| Compound | Symmetry | Case | Theory | Remark | Result | expt. |
|---|---|---|---|---|---|---|
| MnPtNi$_{2}$ | Pmm2 | +1% biaxial strain parallel to (001) | PBEsol | - | average volume per atom 12.4 Å3/atom | - |
| tetragonal BiFeO$_{3}$ | - | - | HSE06 | - | calculated bandgap energy 3.40 eV | - |
| PtNiGeSi | Pmn2$_{1}$ | - | LDA | - | maximum first-shell Si–neighbour separation r$_{max}$ 2.475 Å | - |
| Ga$_{3}$AlN$_{4}$ | P3m1 | +1% biaxial strain parallel to (10$\bar{1}$0) | HSE06@PBE | - | calculated bandgap energy 3.45 eV | Ga3AlN4 (alloy, P63mc): band gap 3.95 eV (film, 106 nm, 300 K, spectroscopic ellipsometry) |
| Bi5SbTe6 | P3m1 | - | LDA | doubtful: it includes the strain energy of another functional's geometry | ΔH$_{f}$ -0.15 eV/atom | - |
| CoAgSi$_{2}$ | Pmc2$_{1}$ | - | PBEsol | - | ΔH$_{f}$ -0.18 eV/atom | - |
| GeSiBi2Cl2 | Pmm2 | - | PBE+D3(BJ) | doubtful | near-Fermi-level density of states (DOS, window half-width ≈ 0.2 eV) 0.356 states/eV per atom | - |
| SiGe | P3m1 | - | PET-OMAD-S (machine-learned potential) | without LO-TO splitting | highest Γ-point phonon frequency 476 cm⁻¹ | Si0.5Ge0.5 (diamond-type random alloy, Fd-3m): highest zone-centre phonon 490 cm⁻¹ (film, 300 K, Raman scattering) |
| Al2GaN3 | P3m1 | - | SCAN | doubtful: it includes the strain energy of another functional's geometry | ΔH$_{f}$ -1.27 eV/atom | - |
| CdS | P6$_{3}$mc | in the CdSe lattice | HSE06 | - | calculated bandgap energy 1.60 eV | unstrained CdS (P63mc): band gap 2.42 eV |
| orthorhombic V$_{2}$O$_{5}$ | Pmmn | +1% biaxial strain parallel to (100) | PET-OMat-S (machine-learned potential) | doubtful: it relaxed to a cell whose proportions differ from the given one's by over 8% | average volume per atom 14.4 Å3/atom | unstrained V2O5 (Pmmn): volume 12.65 Å³/atom (diffraction) |
| InAuH$_{2}$O$_{4}$ | Pm | in the YAuH$_{2}$O$_{4}$ lattice | PBE | - | near-Fermi-level density of states (DOS, window half-width ≈ 0.2 eV) 0.257 states/eV per atom | - |